Calculated properties

Within PBE+D3(BJ), a two-dimensional (2D) nanosheet of CdBr2 (bilayer, one layer rotated by 180°, Br directly above Br) is found to have a calculated VBM–CBM gap of 3.12 eV.
Within HSE06@PBE, wurtzite GaN is found to have a calculated VBM–CBM gap of 2.92 eV. Measurements on it find a band gap of 3.39 eV (2H, direct).
Within r2SCAN, zinc-blende GaP is found to have a calculated VBM–CBM gap of 1.91 eV. As measured, it has a band gap of 2.26 eV (300 K).
Within HSE03, CuAu-I ordered In0.5Ga0.5As is found to have a calculated VBM–CBM gap of 0.54 eV. As measured, In0.5Ga0.5As (alloy, F-43m) has a band gap of 0.75 eV.
rutile SnO2 (P42/mnm, tetragonal) was studied in PBE0, where its calculated VBM–CBM gap equals 3.12 eV. When SnO2 (P42/mnm) is measured, the band gap is 3.5 eV (n-type electrode).
Within r2SCAN, Hf2NbWO8 (P1, triclinic) (1/1 superlattice) is found to have a calculated VBM–CBM gap of 0.00 eV.
Within PBEsol, LiGaS2 (P-3m1, trigonal) is found to have a calculated VBM–CBM gap of 1.37 eV. As measured, LiGaS2 (orthorhombic Pna21) has a band gap of 4.15 eV (single crystal, optical absorption).
GaAlAsP (Pmm2, orthorhombic) (3/3 superlattice) was studied in PBEsol, where its calculated VBM–CBM gap equals 1.25 eV.